Q: What does HSE06 give for Y4Zr3O12 in P-1?
A: The calculated smallest valence-to-conduction band separation at the same k-point is 6.01 eV, the calculated band gap with SOC is 5.87 eV, the mass per unit volume is 5.45 g/cm^3 and the formation energy ΔEcp relative to the most competing phases is -14 meV/atom.

Task: estimate the HSE06 result for TmAgTe2 in P3m1 (remark: 4f levels left out).
Answer: calculated smallest valence-to-conduction band separation at the same k-point 2.53 eV and calculated band gap with SOC 1.46 eV

Q: What does r2SCAN give for Zn4Ta2O9 in P-3c1?
A: The calculated smallest valence-to-conduction band separation at the same k-point is 3.64 eV and the calculated band gap with SOC is 3.56 eV.

In experiments on Nd2Hf2O7 (Fd-3m), the band gap is 5.0 eV (single crystal, ultraviolet absorption).
Task: estimate the HSE06 result for Nd2Hf2O7 pyrochlore (remark: 4f levels left out).
Answer: calculated smallest valence-to-conduction band separation at the same k-point 5.52 eV

Task: estimate the HSE06 result for FeZrF6 in R-3.
Answer: calculated smallest valence-to-conduction band separation at the same k-point 3.91 eV and calculated band gap with SOC 3.87 eV

Task: estimate the HSE06 result for Ag2CdSiSe3S in Cm.
Answer: calculated smallest valence-to-conduction band separation at the same k-point 1.65 eV

Task: estimate the HSE06 result for PdSeO4 in C2/c.
Answer: calculated smallest valence-to-conduction band separation at the same k-point 3.46 eV and calculated band gap with SOC 3.27 eV

Q: What does r2SCAN give for HfNF in P2_1/c?
A: The calculated smallest valence-to-conduction band separation at the same k-point is 3.37 eV.

Q: What does HSE06 give for CuGeAsSe in Pca2_1?
A: The calculated smallest valence-to-conduction band separation at the same k-point is 0.69 eV.

Task: estimate the HSE06 result for BaNb2O4 in Pbcm.
Answer: calculated smallest valence-to-conduction band separation at the same k-point 1.49 eV, calculated band gap with SOC 1.44 eV, mass per unit volume 6.51 g/cm^3 and formation energy ΔEcp relative to the most competing phases 11 meV/atom

Q: What does HSE06 give for wurtzite-derived CdGeN2?
A: The calculated smallest valence-to-conduction band separation at the same k-point is 2.30 eV, the mass per unit volume is 6.77 g/cm^3 and the formation energy ΔEcp relative to the most competing phases is 59 meV/atom.

Task: estimate the HSE06 result for Tl6SnBr8 in Fm-3m.
Answer: calculated smallest valence-to-conduction band separation at the same k-point 2.85 eV and calculated band gap with SOC 2.60 eV